We ran rigid-ion Morse (force field) on BaSrZrSnO6 in P42/m (remark: doubtful) and found that its bulk elastic modulus is 166 GPa. When Na2TaNbO6 in P4/mmm is calculated with MACE-MPA-0+D3(BJ) (machine-learned potential), the enthalpy of formation is -2.71 eV atom⁻¹. When Ca2AlSb in Amm2 is calculated with DFT-LDA, the cell volume per atom is 26.8 A^3/atom. When CdSc2O4 in Fd-3m (on the lattice of CdGa2O4) is calculated with DFT (PBEsol), the lowest zone-center optical phonon frequency (negative if imaginary) is 74.63 cm⁻¹. We ran PBE+D3(BJ) on CrN in I4/mmm (on the lattice of MoN) (remark: doubtful) and found that its nearest-neighbor distance averaged over all atoms is 2.031 angstrom and its mean bond length between the Cr site and its 4 nearest neighbours is 2.031 angstrom. We ran PBE+U on Ba3MnO5 in I4/mcm and found that its maximum local spin moment is 2.890 μ_B. We ran DFT (PBEsol) on LaPb2TaO6 in C2/m (+2.4% biaxial strain in the (001) plane) and found that its cell volume per atom is 15.4 A^3/atom. We ran DFT (PBEsol) on Mn5Pd in P-3m1 and found that its cell volume per atom is 11.1 A^3/atom. When HfZrO4 in I41/a (+3% biaxial strain in the (001) plane) is calculated with DFT (PBEsol) (remark: without LO-TO splitting), the highest Γ-point phonon frequency is 652 cm⁻¹. When SrBaHf2O6 in P4/mmm is calculated with DFT (PBE) (remark: without LO-TO splitting), the highest Γ-point phonon frequency is 750 cm⁻¹. We ran DFT (PBEsol) on ordered KCl0.5Br0.5 in R-3m (+2.25% biaxial strain in the (0001) plane) and found that its cell volume per atom is 33.0 A^3/atom. We ran revPBE on BaSr2Zn3O6 in C2 and found that its cell volume per atom is 16.6 A^3/atom. When TiCoSi in Pnma (+3% uniaxial strain along [010]) is calculated with DFT (PBE), the cell parameter a is 6.077 angstrom, the cell length b is 3.824 angstrom, the lattice parameter c is 6.827 angstrom, the calculated density is 5.647 g/cm³, the nearest-neighbor distance averaged over all atoms is 2.408 angstrom and the d_min(Si–first shell) is 2.298 angstrom. Measurements on TiCoSi (Pnma) find a = 6.1 Å (powder, Guinier X-ray diffraction, on the paper's own axes). When LiAg3 in Pm-3m is calculated with DFT-LDA (remark: without LO-TO splitting), the highest Γ-point phonon frequency is 346 cm⁻¹. We ran PBEsol+SOC on B1 LuN and found that its density of electronic states g(E) within roughly 0.2 eV on either side of the Fermi level is 0.041 states/eV per atom. We ran DFT (PBE) on LiSiNO in Pca21 (-2.4% uniaxial strain along [010]) and found that its calculated bandgap energy is 5.39 eV.